r2SCAN meta-GGA run on LiScMg2Cr4Si4 (P4mm) finished: volume = 16.6 Å³ per atom
r2SCAN+rVV10 run on Ag2InAs (P63/mmc) finished: ρ = 7.75 g/cm^3, energy relative to competing phases = 300 meV/atom, cohesive energy of the solid = 2.89 eV atom⁻¹, DOS at EF = 0.32 per eV per atom
HSE06 hybrid DFT run on rock-salt BaSe (Fm-3m) finished: computed energy gap = 2.81 eV; vs observed: band gap 3.7 eV
r2SCAN meta-GGA run on CuHg(SeO3)2 (P21/c) finished: max. atomic moment = 0.68 Bohr magnetons, μ0M = 0.00 T, energy of the lowest non-ferromagnetic order relative to the ferromagnetic state = -2 meV per magnetic atom
r2SCAN+rVV10 run on MoAu3P2 (P3) finished: formation energy from the elements = -0.23 eV atom⁻¹
r2SCAN meta-GGA run on Ba2CuTaTe5 (P21/c) finished: volume = 37.0 Å³ per atom
r2SCAN+DMFT at 600 K with a fixed double counting run on cobalt ditelluride (CoTe2) (Pbca), double counting: fixed, bands: r2scan, kelvin: 600 finished: spectral weight on magnetic ions normalised to the total at the poorer edge of the DMFT energy gap, assigned 0 if there is no gap or a broad band sets it = 0.00 %
r2SCAN meta-GGA run on CrGe2 (I4/mcm) finished: formation energy from the elements = 0.11 eV atom⁻¹
r2SCAN meta-GGA run on FeS (Fmmm) finished: shear modulus = 18 GPa, Young's modulus = 48 GPa
r2SCAN+rVV10 run on ZrWO5 (Pbcm) finished: ρ = 6.64 g/cm^3, energy relative to competing phases = 80 meV/atom, cohesive energy of the solid = 6.97 eV atom⁻¹
r2SCAN+rVV10 run on thallium gallium diselenide (TlGaSe2) (I-4m2) finished: volume = 25.8 Å³ per atom; vs observed: TlGaSe2 (I4/mcm): volume 26.01 Å³/atom (diffraction)
r2SCAN meta-GGA run on (1 1 1)-oriented Sr3Sc2O6 surface (Cmcm) finished: γ_surf = 0.85 J m⁻²
r2SCAN+U run on AlMo2(BO3)3 (P-3) finished: volume = 9.4 Å³ per atom
r2SCAN meta-GGA run on Ca3Co13C2 (P6/mmm) finished: formation energy from the elements = 0.10 eV atom⁻¹
r2SCAN+U run on La2VO5 (P21/c) finished: volume = 12.7 Å³ per atom
HSE06 hybrid DFT run on Cd2AlAsS2 (Pmn21) finished: computed energy gap = 1.92 eV
r2SCAN meta-GGA run on ScSiO3 (C2/m) finished: formation energy from the elements = -3.28 eV atom⁻¹
r2SCAN meta-GGA run on Cs7(CN)Br6 (R3) finished: formation energy from the elements = -1.69 eV atom⁻¹
PBEsol+DMFT at 600 K with a fixed double counting run on Co5Si3 (I4/mcm), double counting: fixed, bands: pbesol, kelvin: 600 finished: spectral weight on magnetic ions normalised to the total at the poorer edge of the DMFT energy gap, assigned 0 if there is no gap or a broad band sets it = 0.00 %
r2SCAN meta-GGA run on BaCoN (Cmcm) finished: magnetic moment per atom = 0.00 μB per atom
r2SCAN+rVV10 run on AgPSe (Pnma) finished: volume = 22.4 Å³ per atom
r2SCAN+rVV10 run on Ca2PbSnTeSe3 (R3m) finished: formation energy from the elements = -1.36 eV atom⁻¹
r2SCAN meta-GGA run on V6SiC3 (P21/m), (10-2) surface finished: γ_surf = 2.36 J m⁻²
r2SCAN meta-GGA run on ErCrCoSi2 (P4/nmm) finished: volume = 15.3 Å³ per atom